First-principles data

In3P5Sc2 [R-3m] by HSE06 => N(E) within ~0.2 eV of E_F 0.137 states/eV per atom
HRhS2 [Pmn2_1], +1.6% biaxial strain in (010), no Poisson relaxation by HSE06+D3 => theoretical bandgap energy 1.4 eV
MgNi9Y2 [R3m], biaxially strained by +0.75% in the (10-10) plane by r2SCAN => magnetization M 0.2 μB per atom
calcite-type BFeO3, +2% strain applied along the [0001] axis by SevenNet-0 (machine-learned potential) => energy difference ΔE with respect to the unstrained lattice 1.705 meV per atom, σ_uniaxial (tensile > 0) 2.951 GPa
Ba3Nb2O9Sr [P-3m1] by MGGAC (remark: doubtful) => m_e* 0.96 m_0
PbCd2SSe2 [Imm2] by HSE06 => theoretical bandgap energy 1.7 eV
AgAlGeO4 [I-4], ordering with I-4 symmetry, 33% of pairs unlike by r2SCAN => ΔE relative to the I-4 ordered structure (100% unlike pairs) 53.43 meV per atom
P [I4/mmm] by LDA (VWN) (remark: doubtful) => Fermi velocity averaged over the Fermi surface 12.46 10⁵ m/s
CoNbScSi2 [C2/m] by PBEsol => average volume per atom 15 Å3/atom
VAg5 [P2/m], at 6 GPa by r2SCAN => N(E) within ~0.4 eV of E_F 0.449 states/eV per atom, highest spin magnetic moment among all atomic sites 2.720 Bohr magnetons
Sr3Fe3Si2NbO14 [P321], spins up-up-down by PBEsol+U => energy difference E − E(ferromagnetic start) -34.19 meV per Fe atom
PtS4Sn [P3m1] by rev-vdW-DF2 => stiffness matrix element C13 18.70 GPa, stiffness matrix element C33 33.11 GPa, stiffness matrix element C44 11.69 GPa, Poisson's ratio from the Hill-averaged bulk and shear moduli 0.252
S2Sn [Fd-3m], under 3 GPa by MN15-L => m_e* 0.37 m_0
GaO6Y3 [Cmc2_1], biaxially strained by +1% in the (001) plane by HSE06 => average volume per atom 13 Å3/atom
CdPb4Se5 [I4/mmm], biaxially strained by +2% in the (110) plane by PBEsol (remark: doubtful: the gap is so narrow that the bands may be inverted) => orientationally averaged effective hole mass (harmonic average) 0.198 m_0
SSiU [P4/nmm] by HSEsol => average volume per atom 19 Å3/atom; vs experiment: volume 19.59 Å³/atom (diffraction)
Sc4Fe [I4/m], +3% uniaxial strain along [001] by TASK => N(E) within ~0.2 eV of E_F 0.829 states/eV per atom
CoPd3 [R-3m] by HSE06 => N(E) within ~0.2 eV of E_F 0.387 states/eV per atom, spin polarization near the Fermi level -40.02 %, highest spin magnetic moment among all atomic sites 2.353 Bohr magnetons; vs experiment: CoPd3 (alloy, Fm-3m): ordered moment 2 μB (for Co, neutron diffuse scattering)
S3SeSn2 [Fmm2], under 12 GPa by r2SCAN+D3(BJ) => N(E) within ~0.2 eV of E_F 0.375 states/eV per atom
Ni3P2 [P-4m2], +2% strain applied along the [100] axis by SevenNet-l3i5 (machine-learned potential) => average volume per atom 12 Å3/atom
AgAl4IrPt2 [Pmmm] by PBEsol => average volume per atom 14 Å3/atom
CoGa4Mn3 [P4/mmm] by PBEsol => average volume per atom 13 Å3/atom
Hf3ZrO8 [Amm2], +3% biaxial strain in the (001) plane, other dimensions held by r2SCAN => lowest optical-branch frequency at the BZ center (negative for an imaginary mode) -77.89 cm-1, mean electronic dielectric constant ε_∞ 4.833, polarization-averaged long-wavelength refractive index 2.199
ClISc [P1], biaxially strained by +0.75% in the (001) plane by rev-vdW-DF2 => energy difference ΔE with respect to the unstrained lattice 0.524 meV per atom, avg. in-plane stress (+ = tension) 0.497 GPa
Br2HfO [R3m], under 0.5 GPa by HSE03 => theoretical bandgap energy 3.2 eV
PdSSi [Pca2_1] by PBEsol => average volume per atom 16 Å3/atom
Mn4Ir3PtSn4 [P-43m], spins parallel by r2SCAN => magnetization M 1.3 μB per atom
Pt2Se6Zr [C2/m] by rev-vdW-DF2 (remark: doubtful: the gap is so narrow that the bands may be inverted) => orientationally averaged effective hole mass (harmonic average) 0.517 m_0
Ge2SSn2Te3 [Pmmm] by PBEsol => formation energy -0.2 eV atom⁻¹
FeKO3 [Pm-3m], using the KOsO3 cell parameters by HSE06 => theoretical bandgap energy 0.0 eV
Ta5WMn4 [P4/mmm] by PBEsol => formation energy -0.2 eV atom⁻¹
AlOSc3 [Pm-3m], biaxially strained by -1.5% in the (111) plane by PBEsol => average volume per atom 16 Å3/atom